DFT results

## silver diphosphide (AgP2) (P21/c), (0 0 1) surface, film thickness 10.9 Å
r2SCAN+D4 results
theoretical VBM–CBM gap: 0.2 eV

## CoIrGe2 (0 0 1) (P21), film thickness 14.4 Å
DFT (PBEsol) results
theoretical VBM–CBM gap: 0.0 eV

## potassium tetrafluoroaluminate (KAlF4) (I-4m2), (1 0 0) surface, film thickness 11.0 Å
DFT (PBE) results
theoretical VBM–CBM gap: 6.1 eV

## Sn3GeO8 (I-42m)
DFT (r2SCAN) results
theoretical VBM–CBM gap: 1.8 eV

## MgGeN2 (P3m1), (11-20) surface, 9.6 Å film
hybrid DFT (HSE06) results
theoretical VBM–CBM gap: 2.0 eV
observed: MgGeN2 (Pna21): band gap = 4.28 eV (film, optical transmittance)

## Ir, (111) film, about 11 Å thick, with Rh for the outermost Ir
vdW-DF results
theoretical VBM–CBM gap: 0.0 eV

## GaAlIn4Se3S3 (Cm)
PBE+D3 results
theoretical VBM–CBM gap: 1.3 eV

## wurtzite zinc selenide (11-20) (P63mc), film thickness 4.0 Å
HSE06@PBE results
theoretical VBM–CBM gap: 3.8 eV
observed: bulk ZnSe (wurtzite, P63mc): band gap = 2.8 eV

## rock-salt PbSe (Fm-3m), (001) surface, 9.3 Å film
SCAN results
theoretical VBM–CBM gap: 1.0 eV
observed: bulk PbSe (Fm-3m): band gap = 0.26 eV (295 K, optical absorption edge)

## α-cristobalite silica (0 0 1) (P41212), film thickness 5.2 Å
HSE06@PBE results
theoretical VBM–CBM gap: 5.2 eV
observed: bulk SiO2 (phase not stated): band gap = 9.0 eV (indirect)

## germanium phosphide (GeP) (C2/m), ultrathin sheet, thickness 1 layer
HSE06@PBE results
theoretical VBM–CBM gap: 2.3 eV
observed: bulk GeP (C2/m): band gap = 0.9 eV

## Sn3S5Se (R3)
DFT (PBE) results
theoretical VBM–CBM gap: 1.0 eV

## Al2SbBi (P4mm)
r2SCAN+rVV10 results
theoretical VBM–CBM gap: 0.0 eV

## AlN (Fm-3m), (001) surface, 4.0 Å film
HSE06+D3(BJ) results
theoretical VBM–CBM gap: 4.1 eV
observed: bulk AlN (phase not stated): band gap = 6.2 eV (extrapolated to 0 K, Varshni fit)

## Al2NP (11-20) (P3m1), film thickness 5.2 Å
HSE06+D3(BJ) results
theoretical VBM–CBM gap: 2.3 eV

## In3GaSe3S (Cm), sheet, 1 layer
HSEsol results
theoretical VBM–CBM gap: 2.5 eV

## zinc silicon nitride (ZnSiN2) (R3m), (11-20) surface, film thickness 4.6 Å
HSE06@PBE results
theoretical VBM–CBM gap: 2.3 eV

## Ge5STe4 (Cm), (010) surface, 4.1 Å film
HSE06@PBE results
theoretical VBM–CBM gap: 0.8 eV

## silicon (Si), film, in (001) orientation,, approx. thickness 10 Å, In instead of the outermost Si
DFT (PBEsol) results
theoretical VBM–CBM gap: 0.0 eV

## Mo2Ti (0 1 0) (Fmmm), film thickness 11.4 Å
r2SCAN+rVV10 results
theoretical VBM–CBM gap: 0.0 eV

## orthorhombic CrVO4 (Cmcm)
WC results
theoretical VBM–CBM gap: 0.6 eV
observed: optical gap = 2.62 eV (from a Tauc plot for direct transitions, at room temperature, by optical absorption, on a pressed polycrystalline pellet)

## ordered GeTe0.25Se0.75 (R3m)
DFT (LDA) results
remark: doubtful: the gap is so narrow that the bands may be crossed or inverted
theoretical VBM–CBM gap: 0.1 eV

## zirconium disulfide (ZrS2) (P-3m1), ultrathin sheet, 2-layer
DFT (r2SCAN) results
theoretical VBM–CBM gap: 1.3 eV
observed: bulk ZrS2 (P-3m1): band gap = 1.82 eV

## α-lithium aluminate (R-3m)
hybrid DFT (HSE06) results
theoretical VBM–CBM gap: 8.0 eV

## tetragonal zirconia
LAK results
theoretical VBM–CBM gap: 4.8 eV
observed: band gap = 5.8 eV (tetragonal)

## ordered Sr0.5Ca0.5H2 (1 0 0) (Pmn21), film thickness 3.7 Å
PBE0@PBE results
theoretical VBM–CBM gap: 5.3 eV

## lithium orthogermanate (Li4GeO4) (Cmcm)
RPBE+D3 results
theoretical VBM–CBM gap: 4.4 eV

## alpha-bismuth selenide, ultrathin sheet, 2-layer
PBE+rVV10L results
theoretical VBM–CBM gap: 0.5 eV
observed: Bi2Se3 (tetradymite-type, 6 quintuple layers, R-3m): optical gap = 0.5 eV (few layers, film, 6 layers, optical absorption)

## tin dioxide (SnO2) (P3221)
MS2 results
theoretical VBM–CBM gap: 2.0 eV
observed: SnO2 (phase not stated): band gap = 3.6 eV (macroscopic bulk)

## GaInSeTe (1 0 0) (C2), film thickness 12.7 Å
HSE06@PBE results
theoretical VBM–CBM gap: 1.3 eV

## modderite (cobalt arsenide), (0 1 0) surface, film thickness 6.9 Å
DFT (PBEsol) results
theoretical VBM–CBM gap: 0.0 eV
observed: bulk CoAs (Pnma): band gap = 0 eV (a metal, no gap)

## 2H β-gallium selenide, ultrathin sheet, 3-layer
PBE+D3(BJ) results
theoretical VBM–CBM gap: 1.3 eV
observed: GaSe (P63/mmc): optical gap = 3.3 eV (nanostructure, 1 layer, cathodoluminescence)